First-principles data

With MACE-MPA-0 (machine-learned potential), we obtain for Hf4Mn2Fe3Co3 (C2/m) a Debye temperature derived from elastic moduli of 330.8 K.
With BLYP, we obtain for D022 TaPd3 (#139) (+1% biaxial strain in the (110) plane) a theoretical bandgap of 0.00 eV.
Calculations on Hg3SbI3 (#6) with PET-OMAD-S (machine-learned potential) yield a bulk modulus B0 of 15 GPa.
With r2SCAN meta-GGA, we obtain for Zr2BC (#63) an electronic density of states near the Fermi level (within about 0.2 eV) of 0.331 states/eV per atom, a GH of 143.6 GPa, a VRH Young's modulus of 347.6 GPa, a Hill-averaged Poisson ratio of 0.210, a polycrystalline longitudinal elastic wave velocity vl of 7.877 km s⁻¹ and a polycrystalline transverse sound velocity of 4.770 km s⁻¹.
Calculations on HfRu2Cu (#123) with GGA-PBEsol yield a mean atomic volume of 14.3 Å3/atom.
With r2SCAN meta-GGA, we obtain for InGa2AlP4 (#111) a Debye temperature derived from elastic moduli of 422.6 K.
With GGA-PBEsol, we obtain for AuAg6 (R-3m) a theoretical bandgap of 0.00 eV.
With r2SCAN meta-GGA, we obtain for PtIn3 (#139) an electronic density of states near the Fermi level (within about 0.2 eV) of 0.407 states/eV per atom and a Fermi-surface average of vF of 9.798 10⁵ m/s.
In the lab, Fe3N (P6322) shows an ordered moment of 2.2 μB (powder, for Fe, 4.2 K, time-of-flight neutron diffraction). With vdW-DF2, we obtain for ε-Fe3N (spins parallel) an electronic density of states near the Fermi level (within about 0.4 eV) of 0.958 states/eV per atom, a spin polarisation in the vicinity of the Fermi level of -44.11 % and a highest spin moment of any atom of 2.106 μB.
Calculations on Sn2Cd2SeTe3 (I4/mmm) with PET-MAD-S 1.6 (machine-learned potential) yield a mean atomic volume of 28.9 Å3/atom.
Calculations on CoTl2 (#70) with GGA-PBEsol yield a mean atomic volume of 19.2 Å3/atom.
In experiments on C (diamond, 3-layer polytype, Fd-3m), the Debye temperature is 1860 K (calorimetric, fitted where Cm = half of 3R). In experiments on C (diamond, Fd-3m), the Poisson's ratio is 0.07 (298 K), the Vickers hardness is 100 GPa (nominal value), the longitudinal speed of sound is 18000 m/s and the transverse speed of sound is 12.8 km/s. Calculations on C (#96) with GFN1-xTB (tight binding) yield an elastic modulus C44 of 509.7 GPa, a Hill-averaged Poisson ratio of 0.117, a calculated Vickers hardness (empirical relation) of 77.15 GPa, a polycrystalline longitudinal elastic wave velocity vl of 17.90 km s⁻¹, a polycrystalline transverse sound velocity of 11.79 km s⁻¹ and a Debye temperature derived from elastic moduli of 2187 K.
Calculations on TlPbCl3 (#62) (on the lattice of TlPbBr3) with WC (remark: doubtful: a control may not isolate what it is meant to, or may not be quite as described) yield a theoretical direct gap Eg,dir of 3.157 eV.
Calculations on SrCoPdO6 (#162) (-1% uniaxial strain along [0001]) with GGA-PBEsol yield a mean atomic volume of 12.8 Å3/atom.
Calculations on Cd3Pb2Se5 (#44) with N12-SX yield a theoretical bandgap of 1.95 eV.
Calculations on Co2AlCu (#99) with GGA-PBEsol yield an elastic modulus C33 of 191.6 GPa, an elastic modulus C44 of 147.5 GPa, a Hill-averaged Poisson ratio of 0.317, a polycrystalline longitudinal elastic wave velocity vl of 6.054 km s⁻¹, a polycrystalline transverse sound velocity of 3.136 km s⁻¹ and a Debye temperature derived from elastic moduli of 464.9 K.
With LDA (VWN), we obtain for Ti5WMn4 (#123) (at 16 GPa) an electronic density of states near the Fermi level (within about 0.2 eV) of 1.026 states/eV per atom.
With OFR2, we obtain for Sr2La2ZnW2O12 (#148) (remark: doubtful) a mh* (harmonic average over directions) of 1.703 m_0.
Calculations on PtAu4Cu3 (#47) (on the lattice of NiAu4Cu3) with PET-OMat-S (machine-learned potential) yield a bulk modulus B0 of 191 GPa.
Calculations on Ta2TiNb12 (I4/m) (-2.25% uniaxial strain along [001], other dimensions held) with HSEsol yield a theoretical bandgap of 0.00 eV.
Calculations on Mg2YSbO6 (#146) with DFT-LDA yield a theoretical direct gap Eg,dir of 3.756 eV.
In the lab, Ni2Si (P63/mmc) shows a volume of 10.51 Å³/atom (diffraction). Calculations on theta-Ni2Si with r2SCAN meta-GGA yield a mean atomic volume of 10.7 Å3/atom.
With SCAN, we obtain for MnRu2Zn (#225) (remark: not the ground state; doubtful) a magnetic moment per atom of 0.49 μB/atom.
With GGA-PBEsol, we obtain for In3Ga2BSb6 (#156) (-1% biaxial strain in the (11-20) plane) a mean atomic volume of 29.2 Å3/atom.